Computed values

Compound  Symmetry  System  measured  Method  Result
orthorhombic CrNiLiO4  Imma  -  -  r²SCAN+U  largest atomic moment 1.64 μB; magnetisation 0.52 T; size of the spin polarisation at Fermi level 100 %; lead of parallel spins over the best other order 6 meV per magnetic atom
monoclinic Ru2RbO4F3  C2  -  -  r²SCAN+rVV10  density 4.77 g/cm³; energy above competing phases 72 meV/atom; cohesive energy 4.51 eV/atom
cubic VCo2Ge  Fm-3m  -  -  r²SCAN  density 8.55 g/cm³; cohesive energy 4.74 eV/atom; states at Fermi level 0.729 per eV per atom
rhombohedral AgNaF6  R-3  -  -  HSE06  theoretical band gap 3.68 eV
cubic CuCsH2  Fd-3m  -  -  r²SCAN  magnetic moment 0.00 μB/atom
Co2Ga2S5  C2  element: Co  -  r²SCAN+U+V (U and V by linear response)  band gap by r2SCAN+U+V 3.05 eV
Sr2Fe2OS2F2  I4/mmm  -  -  r²SCAN  density 4.62 g/cm³; energy above competing phases 29 meV/atom; cohesive energy 4.98 eV/atom
monoclinic Ga2Fe2GeN5  C2  -  -  r²SCAN  volume 11.4 Å³/atom
rhombohedral Ta2Ba3O8  R-3m  -  -  r²SCAN  density 6.59 g/cm³; energy above competing phases 51 meV/atom; cohesive energy 6.68 eV/atom
rhombohedral Pt4Lu3  R-3  -  -  PBE  volume 19.8 Å³/atom
monoclinic CdBiO2Cl  P2_1/m  -  -  r²SCAN  density 6.59 g/cm³; energy above competing phases 31 meV/atom; cohesive energy 3.42 eV/atom
Zn2SnGeN4  Pmn21  -  -  r²SCAN  magnetic moment 0.00 μB/atom
orthorhombic RuPbO3  Imma  -  -  r²SCAN  magnetic moment 0.39 μB/atom
monoclinic MoTaO4  P2/c  -  -  r²SCANh  formation energy -2.60 eV/atom
Ni2RhAl3  P4/mmm  -  -  PBEsol  magnetic moment 0.00 μB/atom
rhombohedral CrScO3  R3c  -  -  r²SCAN+rVV10  largest altermagnetic splitting 0.12 eV; lead of the best altermagnetic order over the best other 3.5 meV per magnetic atom
ferberite (WFeO4)  -  -  -  r²SCAN+U  theoretical least direct gap 1.85 eV
monoclinic BaB2OF6  C2/c  -  -  PBE  formation energy -3.15 eV/atom
Bi2IrI3  C2/m  -  -  r²SCAN+rVV10  theoretical band gap 0.27 eV
rhombohedral AlScLa2O6  R-3  -  -  HSE06  theoretical band gap 6.14 eV
calcite-type AlBO3  -  -  volume = 7.91 Å³/atom (diffraction)  HSE06  volume 7.9 Å³/atom
AsF5  I4  -  -  r²SCAN+rVV10  bulk modulus 15 GPa
Fe4NiPd2Au  P4/mmm  -  -  r²SCAN  largest atomic moment 3.15 μB; magnetisation 1.49 T; size of the spin polarisation at Fermi level 55 %; lead of parallel spins over the best other order 104 meV per magnetic atom
BeCN2  P21/c  -  -  r²SCAN  theoretical band gap 2.03 eV